formula	space group	case	functional	volume [A^3/atom]	experiment
B2 MgAu	-	-	MS2	17.3	volume = 17.48 Å³/atom (diffraction)
Sn<sub>6</sub>SSe<sub>3</sub>Te<sub>2</sub>	C2/m	-2.4% biaxial strain in the (001) plane	PET-OMat-S (machine-learned potential)	28.3	-
ordered ZnSn<sub>0.5</sub>Ge<sub>0.5</sub>O<sub>3</sub>	R3	+1.2% biaxial strain in the (0001) plane	PET-OMat-S (machine-learned potential)	11.3	-
beta-gallium nitride	-	+1.5% biaxial strain in the (001) plane	GFN1-xTB (tight binding)	13.1	unstrained GaN (P63mc): volume = 11.52 Å³/atom (diffraction)
GaIn<sub>2</sub>P<sub>2</sub>Sb	P3m1	-	PBEsol	26.4	-
ordered BeHg<sub>1.5</sub>Zn<sub>1.5</sub>S<sub>4</sub>	P3m1	-	PET-OMAD-S (machine-learned potential)	20.0	-
Hf<sub>2</sub>TiC<sub>2</sub>N	P3m1	-	revPBE	11.7	-
InHF<sub>2</sub>	P4/mmm	-	PET-OMAD-S+D3(BJ) (machine-learned potential)	16.2	-